Calculated properties

| Compound | Space group | Theory | Volume per atom [Å³/atom] | experiment |
|---|---|---|---|---|
| tetragonal RbLiS | P4/nmm, #129 | r2SCAN+rVV10 | 23 | volume 23.67 Å³/atom (diffraction) |
| monoclinic zinc sulfate | Pc, #7 | GGA-PBE | 16 | ZnSO4 (Pnma): volume 11.55 Å³/atom (diffraction) |
| ScVBO4 | Pnma | r2SCAN meta-GGA | 10 | - |
| La3GaBr3 | Pm-3m | GGA-PBE | 33 | volume 32.03 Å³/atom (diffraction) |